How well do first-principles methods describe SmPd2Ga2 (I4/mmm)?

Lattice constant c. Measurements give 10.414 Å (298 K, diffraction). Calculations give 10.82 Å with PBE and 10.82 Å with LDA.

Lattice constant a. In the lab it is 4.217 Å (298 K, diffraction). Calculations give 4.058 Å with LDA and 4.256 Å with PBE.

Volume. Measurements give 18.52 Å³/atom (298 K, diffraction). Calculations give 17.81 Å³/atom with LDA, 19.24 Å³/atom with SevenNet-0 (machine-learned potential), 19.6 Å³/atom with PBE and 18.61 Å³/atom with r2SCAN.